Calculated properties

MgTeO4 [Cmmm], temperature: 300 | Boltzmann equation in PET-MAD, on a structure that the potential relaxed and DFT didn't | share of the lattice thermal conductivity that is tunnelling between modes at 300 K by the Boltzmann equation in a learned potential 0.64 % | share of the heat-carrying phonons' scattering that is by four-phonon collisions at 300 K by the Boltzmann equation in a learned potential 6.2 % | free path beyond which half of the heat is carried at 300 K by the Boltzmann equation in a learned potential 69.6 nm | lattice thermal conductivity along a at 300 K by the Boltzmann equation in a learned potential 11.31 W/(m K) | lattice thermal conductivity along b at 300 K by the Boltzmann equation in a learned potential 29.76 W/(m K) | lattice thermal conductivity along c at 300 K by the Boltzmann equation in a learned potential 47.04 W/(m K)
VO2 [Pnma], temperature: 300 | Boltzmann equation in PET-OMat, on a structure that the potential relaxed and DFT didn't | share of the lattice thermal conductivity that is tunnelling between modes at 300 K by the Boltzmann equation in a learned potential 3.98 % | share of the heat-carrying phonons' scattering that is by four-phonon collisions at 300 K by the Boltzmann equation in a learned potential 5.0 % | free path beyond which half of the heat is carried at 300 K by the Boltzmann equation in a learned potential 36.6 nm | lattice thermal conductivity along a at 300 K by the Boltzmann equation in a learned potential 8.00 W/(m K) | lattice thermal conductivity along b at 300 K by the Boltzmann equation in a learned potential 9.25 W/(m K) | lattice thermal conductivity along c at 300 K by the Boltzmann equation in a learned potential 15.62 W/(m K); vs measured: VO2 (P21/c): thermal conductivity 3.5 W/(m K) (polycrystal, 99% dense, 295 K, laser flash)
HgCdS2 [I-42d], temperature: 300, grain: 50 | Boltzmann equation in PET-MAD, on a structure that the potential relaxed and DFT didn't | share of the lattice thermal conductivity that is tunnelling between modes at 300 K by the Boltzmann equation in a learned potential 22.47 % | share of the heat-carrying phonons' scattering that is by four-phonon collisions at 300 K by the Boltzmann equation in a learned potential 33.3 % | free path beyond which half of the heat is carried at 300 K by the Boltzmann equation in a learned potential 5.7 nm | lattice thermal conductivity along a at 300 K by the Boltzmann equation in a learned potential 0.62 W/(m K) | lattice thermal conductivity along b at 300 K by the Boltzmann equation in a learned potential 0.62 W/(m K) | lattice thermal conductivity along c at 300 K by the Boltzmann equation in a learned potential 0.71 W/(m K)
ScBO3 [R-3c], temperature: 300 | Boltzmann equation in PET-MAD, on a structure that the potential relaxed and DFT didn't | share of the lattice thermal conductivity that is tunnelling between modes at 300 K by the Boltzmann equation in a learned potential 3.00 % | share of the heat-carrying phonons' scattering that is by four-phonon collisions at 300 K by the Boltzmann equation in a learned potential 6.0 % | free path beyond which half of the heat is carried at 300 K by the Boltzmann equation in a learned potential 27.8 nm | lattice thermal conductivity along a at 300 K by the Boltzmann equation in a learned potential 16.08 W/(m K) | lattice thermal conductivity along b at 300 K by the Boltzmann equation in a learned potential 16.08 W/(m K) | lattice thermal conductivity along c at 300 K by the Boltzmann equation in a learned potential 17.08 W/(m K)
Cs2AlBi2 [Pnma], temperature: 300 | Boltzmann equation in PET-MAD, on a structure that the potential relaxed and DFT didn't | share of the lattice thermal conductivity that is tunnelling between modes at 300 K by the Boltzmann equation in a learned potential 24.33 % | share of the heat-carrying phonons' scattering that is by four-phonon collisions at 300 K by the Boltzmann equation in a learned potential 20.8 % | free path beyond which half of the heat is carried at 300 K by the Boltzmann equation in a learned potential 9.6 nm | lattice thermal conductivity along a at 300 K by the Boltzmann equation in a learned potential 0.20 W/(m K) | lattice thermal conductivity along b at 300 K by the Boltzmann equation in a learned potential 0.19 W/(m K) | lattice thermal conductivity along c at 300 K by the Boltzmann equation in a learned potential 0.34 W/(m K)
BAsO4 [I-4], temperature: 300 | Boltzmann equation in PET-MAD, on a structure that the potential relaxed and DFT didn't | share of the lattice thermal conductivity that is tunnelling between modes at 300 K by the Boltzmann equation in a learned potential 0.22 % | share of the heat-carrying phonons' scattering that is by four-phonon collisions at 300 K by the Boltzmann equation in a learned potential 11.1 % | free path beyond which half of the heat is carried at 300 K by the Boltzmann equation in a learned potential 70.9 nm | lattice thermal conductivity along a at 300 K by the Boltzmann equation in a learned potential 42.98 W/(m K) | lattice thermal conductivity along b at 300 K by the Boltzmann equation in a learned potential 42.98 W/(m K) | lattice thermal conductivity along c at 300 K by the Boltzmann equation in a learned potential 33.74 W/(m K)
Fe4B6O13 [I-43m], temperature: 300 | Boltzmann equation in PET-OMat, on a structure that the potential relaxed and DFT didn't | share of the lattice thermal conductivity that is tunnelling between modes at 300 K by the Boltzmann equation in a learned potential 2.78 % | share of the heat-carrying phonons' scattering that is by four-phonon collisions at 300 K by the Boltzmann equation in a learned potential 6.7 % | free path beyond which half of the heat is carried at 300 K by the Boltzmann equation in a learned potential 91.8 nm | lattice thermal conductivity along a at 300 K by the Boltzmann equation in a learned potential 16.50 W/(m K) | lattice thermal conductivity along b at 300 K by the Boltzmann equation in a learned potential 16.50 W/(m K) | lattice thermal conductivity along c at 300 K by the Boltzmann equation in a learned potential 16.50 W/(m K)
MnGa2O4 [Fd-3m], temperature: 300, grain: 50 | Boltzmann equation in PET-OMat, on a structure that the potential relaxed and DFT didn't | share of the lattice thermal conductivity that is tunnelling between modes at 300 K by the Boltzmann equation in a learned potential 6.07 % | share of the heat-carrying phonons' scattering that is by four-phonon collisions at 300 K by the Boltzmann equation in a learned potential 4.4 % | free path beyond which half of the heat is carried at 300 K by the Boltzmann equation in a learned potential 66.3 nm | lattice thermal conductivity along a at 300 K by the Boltzmann equation in a learned potential 12.23 W/(m K) | lattice thermal conductivity along b at 300 K by the Boltzmann equation in a learned potential 12.23 W/(m K) | lattice thermal conductivity along c at 300 K by the Boltzmann equation in a learned potential 12.23 W/(m K)
Pb3CdP8N16 [Pm], temperature: 300 | Boltzmann equation in PET-MAD, on a structure that the potential relaxed and DFT didn't | share of the lattice thermal conductivity that is tunnelling between modes at 300 K by the Boltzmann equation in a learned potential 5.91 % | share of the heat-carrying phonons' scattering that is by four-phonon collisions at 300 K by the Boltzmann equation in a learned potential 5.3 % | free path beyond which half of the heat is carried at 300 K by the Boltzmann equation in a learned potential 44.8 nm | lattice thermal conductivity along a at 300 K by the Boltzmann equation in a learned potential 11.51 W/(m K) | lattice thermal conductivity along b at 300 K by the Boltzmann equation in a learned potential 8.20 W/(m K) | lattice thermal conductivity along c at 300 K by the Boltzmann equation in a learned potential 6.41 W/(m K)
GaGe2Si4As [R3m], temperature: 300 | Boltzmann equation in PET-MAD, on a structure that the potential relaxed and DFT didn't | share of the lattice thermal conductivity that is tunnelling between modes at 300 K by the Boltzmann equation in a learned potential 0.29 % | share of the heat-carrying phonons' scattering that is by four-phonon collisions at 300 K by the Boltzmann equation in a learned potential 7.3 % | free path beyond which half of the heat is carried at 300 K by the Boltzmann equation in a learned potential 150.8 nm | lattice thermal conductivity along a at 300 K by the Boltzmann equation in a learned potential 56.03 W/(m K) | lattice thermal conductivity along b at 300 K by the Boltzmann equation in a learned potential 56.03 W/(m K) | lattice thermal conductivity along c at 300 K by the Boltzmann equation in a learned potential 35.67 W/(m K)
K2LiP [R3m], temperature: 300 | Boltzmann equation in PET-MAD, on a structure that the potential relaxed and DFT didn't | share of the lattice thermal conductivity that is tunnelling between modes at 300 K by the Boltzmann equation in a learned potential 8.96 % | share of the heat-carrying phonons' scattering that is by four-phonon collisions at 300 K by the Boltzmann equation in a learned potential 13.2 % | free path beyond which half of the heat is carried at 300 K by the Boltzmann equation in a learned potential 7.6 nm | lattice thermal conductivity along a at 300 K by the Boltzmann equation in a learned potential 1.61 W/(m K) | lattice thermal conductivity along b at 300 K by the Boltzmann equation in a learned potential 1.61 W/(m K) | lattice thermal conductivity along c at 300 K by the Boltzmann equation in a learned potential 1.07 W/(m K)
TiVO4 [C2/m], temperature: 300 | Boltzmann equation in PET-OMat, on a structure that the potential relaxed and DFT didn't | share of the lattice thermal conductivity that is tunnelling between modes at 300 K by the Boltzmann equation in a learned potential 14.89 % | share of the heat-carrying phonons' scattering that is by four-phonon collisions at 300 K by the Boltzmann equation in a learned potential 10.1 % | free path beyond which half of the heat is carried at 300 K by the Boltzmann equation in a learned potential 20.3 nm | lattice thermal conductivity along a at 300 K by the Boltzmann equation in a learned potential 2.81 W/(m K) | lattice thermal conductivity along b at 300 K by the Boltzmann equation in a learned potential 6.56 W/(m K) | lattice thermal conductivity along c at 300 K by the Boltzmann equation in a learned potential 2.60 W/(m K)